Computed values

DFT-PBEsol run on intermetallic MgPtNiZn (I4̄m2, No. 119) finished: cell volume per atom = 13.6 Å³/atom
DFT (LDA) run on Pb₃ZnSe₂Te₂ (Amm2, No. 38) finished: directional harmonic mean hole mass ⟨1/mh*⟩⁻¹ = 0.406 m_0, GH = 19.37 GPa, E_VRH = 50.39 GPa, Poisson's ratio (Hill) = 0.301, aggregate compressional wave velocity VP = 2.932 km s⁻¹, transverse wave speed cT in a polycrystalline solid = 1.565 km s⁻¹
Stillinger-Weber (force field) run on CdHg₂TeSSe (P2₁, No. 4) finished: cell volume per atom = 28.7 Å³/atom
AM05 run on RbCsHgTe (F-43m) finished: ΔEf = -0.78 eV per atom
DFT-PBEsol run on intermetallic AuCu₄ (I4/m, No. 87) finished: K0 = 170 GPa
DFT-r2SCAN run on Cd₃Sc₃As₃SeS₂ (Cm, No. 8) finished: average electron effective mass = 0.25 m_0
DFT-r2SCAN run on Mg₄GeSe₅ (I4/m, No. 87) finished: ΔEf = -1.18 eV per atom
DFT-PBEsol run on rock salt NaBr (Fm3̄m, No. 225), under 1.5 GPa pressure finished: computed lowest direct bandgap = 4.256 eV [experiment: NaBr (Fm-3m) at ambient pressure: optical gap = 6.7 eV (lowest absorption peak)]
DFT-PBEsol run on MgCN₂ (R3̄m, No. 166), biaxially strained by +2% in the (0001) plane, cell otherwise fixed finished: lowest zone-center optical phonon frequency (negative if imaginary) = 243.5 cm⁻¹, mean electronic dielectric constant ε∞ = 3.356, orientationally averaged refractive index in the long-wavelength limit = 1.832, extraordinary minus ordinary refractive index = 0.544
TPSS run on CoS (P63/mmc), on the lattice of TaS finished: total magnetic moment per atom = 0.71 Bohr magnetons per atom
rMS-RPBEl run on intermetallic NbRhPtAg (I4̄m2, No. 119) finished: ΔEf = -0.38 eV per atom
DFT-r2SCAN run on Cd₂SnGeP₄ (I4̄, No. 82) (remark: without LO-TO splitting) finished: highest-frequency Γ mode without LO–TO splitting = 366 cm⁻¹
DFT-r2SCAN run on face-centered cubic Pt, under biaxial strain of +1% in the (110) plane finished: density ρ = 21.02 g/cm³, mean distance to the closest neighbouring atom = 2.753 angstrom, shortest Pt–X distance (X in the first shell) = 2.753 angstrom, longest Pt–X distance (X = first-shell neighbor) = 2.814 angstrom, strain perpendicular to the (110) plane = -1.184 % [experiment: unstrained Pt (native platinum, Fm-3m): density = 21.45 g/cm³]
DFT-r2SCAN run on intermetallic CdIr₂Sn₂ (P3̄m1, No. 164), under biaxial strain of +1% in the (0001) plane (remark: without LO-TO splitting) finished: highest-frequency Γ mode without LO–TO splitting = 195 cm⁻¹
r2SCAN+rVV10 run on niobium molybdenum silicide (NbMo₂Si₆) (C222, No. 21), under biaxial strain of -2% in the (001) plane finished: cell volume per atom = 13.2 Å³/atom
SCAN run on Cs₂K₂OCl₂ (I4/mmm, No. 139) (remark: doubtful) finished: directional harmonic mean hole mass ⟨1/mh*⟩⁻¹ = 1.685 m_0
DFT-r2SCAN run on CdGaAsS (R3m), -2% biaxial strain in the (0001) plane finished: computed lowest direct bandgap = 1.027 eV
DFT-PBEsol run on Ti6PdSn (Pm-3) finished: cell volume per atom = 16.4 Å³/atom
DFT-r2SCAN run on ruthenium aluminum silicide (Ru₄Al₃Si) (Pmmm, No. 47) finished: density ρ = 8.208 g/cm³, mean distance to the closest neighbouring atom = 2.525 angstrom, a-axis lattice constant = 2.966 angstrom, unit-cell parameter b = 4.190 angstrom, c = 8.357 angstrom, mean bond length between the Si site and its 8 nearest neighbours = 2.524 angstrom
DFT-r2SCAN run on lanthanum copper sulfide (LaCuS₂) (P3m1, No. 156), under 3 GPa pressure finished: static dielectric constant = 14.1
PET-OMAD-S (machine-learned potential) run on beryllium gallium aluminum selenide (BeGaAlSe₄) (I4̄, No. 82), under biaxial strain of +1.6% in the (001) plane finished: lowest zone-center optical phonon frequency (negative if imaginary) = 89.27 cm⁻¹
DFT-PBEsol run on MgZn3S2Se2 (P3m1) (remark: without LO-TO splitting) finished: highest-frequency Γ mode without LO–TO splitting = 352 cm⁻¹
TPSSh run on HgZn₃Se₂Te₂ (P3m1, No. 156), +1.5% uniaxial strain parallel to [112̄0] finished: computed electronic band gap = 0.41 eV
SevenNet-l3i5 (machine-learned potential) run on CoMo3 (Immm), +1% uniaxial strain along [001] finished: lowest zone-center optical phonon frequency (negative if imaginary) = 71.85 cm⁻¹